Computed values

With GGA-PBEsol, we obtain for ringwoodite (dimagnesium silicate) (under biaxial strain of -2.4% in the (001) plane) a V/N of 9.1 A^3/atom. When unstrained Mg2SiO4 (Fd-3m) is measured, the volume is 9.36 Å³/atom (diffraction). Calculations on 3R-niobium(IV) selenide with DFT-LDA yield a V/N of 20.7 A^3/atom. Experimentally, NbSe2 (R3m) has a volume of 21.62 Å³/atom (diffraction). Calculations on La4Cu3Ge (space group Pmm2, orthorhombic) (under biaxial strain of +2.4% in the (001) plane) with HSE yield a V/N of 26.4 A^3/atom. With GGA-PBEsol, we obtain for ordered GeS0.75Te0.25 (space group R3m, rhombohedral) a V/N of 24.0 A^3/atom. With HSE, we obtain for SiS2 (silicon(IV) sulfide) (space group Pna2_1, orthorhombic) (under biaxial strain of -0.75% in the (001) plane) a V/N of 22.1 A^3/atom. Experiment gives unstrained SiS2 (I-42d) a volume of 21.34 Å³/atom (diffraction). Calculations on Pb3SrNb2O9 (space group P-3m1, trigonal) with SevenNet-0+D3(BJ) (machine-learned potential) yield a V/N of 16.1 A^3/atom. Calculations on RbErTe2 (space group R-3m) with r²SCAN yield a V/N of 37.4 A^3/atom. Calculations on RuNiZn2 (space group P4/mmm, tetragonal) with HSE yield a V/N of 12.6 A^3/atom. With WC, we obtain for HfAg2Au (space group I4/mmm) a V/N of 17.5 A^3/atom. Calculations on ordered MgSnSe1.5Te0.5 (space group Cm, monoclinic) (under biaxial strain of -3% in the (100) plane) with GGA-PBEsol yield a V/N of 24.1 A^3/atom. Calculations on Pb2SnS2Te (space group P-3m1) (+2.4% uniaxial strain along [0001]) with WC yield a V/N of 27.4 A^3/atom. With r²SCAN+D3(BJ)-ATM, we obtain for Rb2KTcO4 (space group I-4) (at 10 GPa) a V/N of 16.2 A^3/atom.